Sm(SO4)(OH) (P21/c): calculated and measured properties

Volume. Calculations give 11.13 Å³/atom with DFT (r2SCAN). In the lab it is 11.08 Å³/atom (100 K, diffraction).